Formula  Symmetry  System  Functional  Remark  Result  lab value
D03 Fe<sub>3</sub>Al  -  +2.4% equibiaxial strain in (111)  MEAM (force field)  -  strain energy 13.30 meV atom⁻¹; half-trace of the in-plane stress tensor (compression negative) 7.135 GPa  -
SrCa<sub>2</sub>N<sub>2</sub>  P-3m1  -  r2SCAN  -  effective mass of electrons 0.28 m₀  -
TaV2Ru  F-43m  -  PBEsol+DMFT  -  calculated electronic band gap 0.0 eV  -
Hg7S2Se2Te3  R3m  -  PET-OMat-S (machine-learned potential)  without LO-TO splitting  maximum zone-center phonon frequency (no LO-TO splitting) 227 cm^-1  -
Ga2Al2BAs5  R3m  +1% biaxial strain in the (10-10) plane  r2SCAN  without LO-TO splitting  maximum zone-center phonon frequency (no LO-TO splitting) 629 cm^-1  -
Ti<sub>2</sub>SiN  R3m  -  RPA@r2SCAN  -  ΔE<sub>f</sub> -1.2 eV per atom  -
V<sub>2</sub>CuSi  P4/mmm  -  HSE06  -  elastic stiffness coefficient c<sub>33</sub> 336.6 GPa; elastic stiffness coefficient c<sub>44</sub> 132.7 GPa; VRH Poisson's ratio 0.365  -
ScInPbCl6  P312  -  r2SCAN  -  effective mass of electrons 3.63 m₀  -
GaAlPAs  R3m  -3% [0001] uniaxial strain, lateral dimensions fixed  LDA  -  strain energy 10.16 meV atom⁻¹; tension-positive uniaxial stress -5.134 GPa  -
Ti3O  Cmmm  -  PBEsol  without LO-TO splitting  maximum zone-center phonon frequency (no LO-TO splitting) 605 cm^-1  -
Ga<sub>4</sub>BSb<sub>5</sub>  Imm2  -  HSE06  doubtful  effective mass of electrons 0.07 m₀  -
La<sub>4</sub>N<sub>2</sub>S<sub>3</sub>  C2/c  uniaxial strain ∥ [010]: +3%  PBEsol  -  volume per atom 23 Å^3/atom  -
BiGaO<sub>3</sub>  Cm  -  HSE06  -  lattice parameter a 5.265 Å; b-axis lattice constant 5.232 Å; unit-cell parameter c 4.789 Å; crystal density 8.238 g/cc; average nearest-neighbor distance 1.946 Å; conventional unit-cell parameter β 93.42 deg  -
BeSe  P4/nmm  +1% [100] uniaxial strain, lateral dimensions fixed  r2SCAN+D3(BJ)  without LO-TO splitting  maximum zone-center phonon frequency (no LO-TO splitting) 614 cm^-1  BeSe (F-43m): highest zone-centre phonon = 501 cm⁻¹ (film, Raman scattering)
B<sub>4</sub>P<sub>2</sub>AsSb  R3m  -  PBEsol  -  ΔE<sub>f</sub> 0.0 eV per atom  -
C54 RuAl<sub>2</sub>  -  -0.5% equibiaxial strain in (100)  MACE-MPA-0 (machine-learned potential)  -  softest optical mode frequency at q = 0 (negative if unstable) 130.3 cm^-1  -
Ga<sub>4</sub>In<sub>2</sub>N<sub>2</sub>SbAs<sub>3</sub>  P1  -  r2SCAN  -  average bond length from As to its 4 closest atoms 2.509 Å  -
V<sub>6</sub>CN<sub>2</sub>  P-31m  -  PBEsol  -  resistivity ρ at 300 K 31 μΩ cm  -
Ti<sub>6</sub>Si<sub>2</sub>As  P-62m  -  HSE12s  -  calculated electronic band gap 0.0 eV  -
K<sub>2</sub>Li<sub>2</sub>SnTe<sub>4</sub>  Fmm2  +3.6% equibiaxial strain in (001)  PBEsol  -  volume per atom 33 Å^3/atom  -
ZrVW  Imma  -  r2SCAN  -  density of states N(E) averaged over approximately E<sub>F</sub> ± 0.2 eV 1.185 states/eV per atom; ħω_p (directional average) 3.957 eV; bulk resistivity × MFP, directional mean 10.45 10⁻¹⁶ Ω m²  -
Al<sub>2</sub>PAs  P2<sub>1</sub>/m  -  PET-OMAD-S (machine-learned potential)  -  Debye temperature from elastic wave velocities 394.7 K  -
h-BN  -  under +4.5% shear between [0001] and [1-100]  TASK  -  calculated min. direct gap 6.074 eV  BN (hexagonal (h-BN), P63/mmc): smallest direct gap = 6.4 eV (film, 300 K, photocurrent spectroscopy)
K<sub>2</sub>HgF<sub>5</sub>  P4/mmm  -  HSE06  without LO-TO splitting  maximum zone-center phonon frequency (no LO-TO splitting) 460 cm^-1  -
MgZnSe<sub>2</sub>  Pmc2<sub>1</sub>  -  MS0  -  hole effective mass (harmonic mean over directions) 0.464 m₀  -
LiNbO3-type MgTiO<sub>3</sub>  -  uniaxial strain ∥ [11-20]: +2%  LDA  -  calculated electronic band gap 3.4 eV  unstrained MgTiO3 (geikielite, R-3): band gap = 3.7 eV
Cd2SnO4  Pbam  -1.2% biaxial strain in the (100) plane  HSE06  -  volume per atom 12 Å^3/atom  unstrained Cd2SnO4 (Pbam): volume = 12.51 Å³/atom (diffraction)
In<sub>2</sub>IBr  P-1  -  r2SCAN+D3(BJ)  doubtful: it relaxed to a cell whose proportions differ from the given one's by over 8%  volume per atom 40 Å^3/atom  -
Mg<sub>6</sub>SSe<sub>5</sub>  C2/m  -  HSE06  -  calculated min. direct gap 2.889 eV  -
LaAuSi  P6<sub>3</sub>/mmc  -  PBEsol  -  ΔE<sub>f</sub> -0.9 eV per atom  -
vacancy-ordered double perovskite Cs<sub>2</sub>ZrBr<sub>6</sub>  Fm-3m  -  r2SCAN  -  crystal density 4.182 g/cc; average nearest-neighbor distance 2.917 Å; lattice parameter a 10.99 Å; mean distance d<sub>avg</sub> of the 12 nearest atoms from the Cs site 3.888 Å  a = 10.91 Å (K2PtCl6 type)
TaMoCoPt  Pmmm  -  PET-OMat-S (machine-learned potential)  without LO-TO splitting  maximum zone-center phonon frequency (no LO-TO splitting) 229 cm^-1  -